According to DFT-r2SCAN, orthorhombic Y2AuSi3 (#69) has a G-modulus of 66.2 GPa, a modulus of elasticity in tension of 165 GPa, a Poisson's ratio σ of 0.25, a ρ_calc of 6.41 g/cc, a bulk modulus B of 104 GPa and a universal elastic anisotropy (A_U) of 0.23. At the DFT-r2SCAN level, cubic NbWFe4 (#216) shows a G-modulus of 113 GPa, a modulus of elasticity in tension of 287 GPa, a Poisson's ratio σ of 0.27, a ρ_calc of 10.5 g/cc, a bulk modulus B of 204 GPa and a universal elastic anisotropy (A_U) of 0.03. According to DFT-r2SCAN, tetragonal Hf2Nb2Pd (#139) has a G-modulus of 57.5 GPa, a modulus of elasticity in tension of 153 GPa, a Poisson's ratio σ of 0.33, a ρ_calc of 11.6 g/cc, a bulk modulus B of 155 GPa and a universal elastic anisotropy (A_U) of 0.00. At the DFT-r2SCAN level, monoclinic La3Pt4Si2 (#12) shows a G-modulus of 30.3 GPa, a modulus of elasticity in tension of 83.3 GPa, a Poisson's ratio σ of 0.38, a ρ_calc of 10.3 g/cc, a bulk modulus B of 108 GPa and a universal elastic anisotropy (A_U) of 0.50. At the DFT-r2SCAN level, LaFe4Al8 (I4/mmm) shows a G-modulus of 79.7 GPa, a modulus of elasticity in tension of 192 GPa, a Poisson's ratio σ of 0.20, a ρ_calc of 4.83 g/cc, a bulk modulus B of 107 GPa and a universal elastic anisotropy (A_U) of 0.38. At the DFT-r2SCAN level, tetragonal Sc2RuPt3Si4 (#115) shows a G-modulus of 61.3 GPa, a modulus of elasticity in tension of 165 GPa, a Poisson's ratio σ of 0.35, a ρ_calc of 9.19 g/cc, a bulk modulus B of 182 GPa and a universal elastic anisotropy (A_U) of 0.21. In experiments on Mn3P (I-4), the density is 6.7 g/cm³. At the DFT-r2SCAN level, orthorhombic Mn3P (#63) shows a G-modulus of 87.8 GPa, a modulus of elasticity in tension of 205 GPa, a Poisson's ratio σ of 0.17, a ρ_calc of 6.30 g/cc, a bulk modulus B of 102 GPa and a universal elastic anisotropy (A_U) of 0.22. As measured, W (Pm-3n) has a density of 19 g/cm³ (β (A15)). As measured, W (Im-3m) has a Poisson's ratio of 0.28 (polycrystal, 295 K). As measured, W (bcc alpha-W, Im-3m) has a shear modulus of 152.5 GPa (surface Brillouin spectroscopy). As measured, W (bcc, Im-3m) has a Young's modulus of 407 GPa (298 K) and a bulk modulus of 300 GPa (single crystal, 298 K, derived from measured single-crystal elastic constants). According to DFT-r2SCAN, cubic W (#223) has a G-modulus of 144 GPa, a modulus of elasticity in tension of 375 GPa, a Poisson's ratio σ of 0.30, a ρ_calc of 18.9 g/cc, a bulk modulus B of 316 GPa and a universal elastic anisotropy (A_U) of 0.87. At the DFT-r2SCAN level, monoclinic Y2Ru2Zn2C (#12) shows a G-modulus of 51.2 GPa, a modulus of elasticity in tension of 134 GPa, a Poisson's ratio σ of 0.31, a ρ_calc of 7.18 g/cc, a bulk modulus B of 114 GPa and a universal elastic anisotropy (A_U) of 0.94. At the DFT-r2SCAN level, orthorhombic Sc3RhIn2AlGe2 (#38) shows a G-modulus of 63.8 GPa, a modulus of elasticity in tension of 158 GPa, a Poisson's ratio σ of 0.24, a ρ_calc of 6.23 g/cc, a bulk modulus B of 102 GPa and a universal elastic anisotropy (A_U) of 0.16. According to DFT-r2SCAN, orthorhombic SrRh2Ga5 (#71) has a G-modulus of 31.9 GPa, a modulus of elasticity in tension of 84.0 GPa, a Poisson's ratio σ of 0.32, a ρ_calc of 7.21 g/cc, a bulk modulus B of 75.8 GPa and a universal elastic anisotropy (A_U) of 0.26. At the DFT-r2SCAN level, hexagonal Hf6FeAl2 (#189) shows a G-modulus of 64.6 GPa, a modulus of elasticity in tension of 164 GPa, a Poisson's ratio σ of 0.27, a ρ_calc of 11.2 g/cc, a bulk modulus B of 117 GPa and a universal elastic anisotropy (A_U) of 0.11. According to DFT-r2SCAN, orthorhombic ScCrMn (#24) has a G-modulus of 40.0 GPa, a modulus of elasticity in tension of 98.9 GPa, a Poisson's ratio σ of 0.24, a ρ_calc of 4.67 g/cc, a bulk modulus B of 61.9 GPa and a universal elastic anisotropy (A_U) of 0.96. According to DFT-r2SCAN, AgCu(SeO4)2 (P-1) has a G-modulus of 26.0 GPa, a modulus of elasticity in tension of 66.1 GPa, a Poisson's ratio σ of 0.27, a ρ_calc of 4.75 g/cc, a bulk modulus B of 38.9 GPa and a universal elastic anisotropy (A_U) of 1.7. According to DFT-r2SCAN, tetragonal PdCuAgAu (#99) has a G-modulus of 37.2 GPa, a modulus of elasticity in tension of 103 GPa, a Poisson's ratio σ of 0.38, a ρ_calc of 12.9 g/cc, a bulk modulus B of 146 GPa and a universal elastic anisotropy (A_U) of 2.9. At the DFT-r2SCAN level, Ti2Mn2RhIrGe2 (P-4m2) shows a G-modulus of 117 GPa, a modulus of elasticity in tension of 301 GPa, a Poisson's ratio σ of 0.28, a ρ_calc of 10.2 g/cc, a bulk modulus B of 231 GPa and a universal elastic anisotropy (A_U) of 0.00.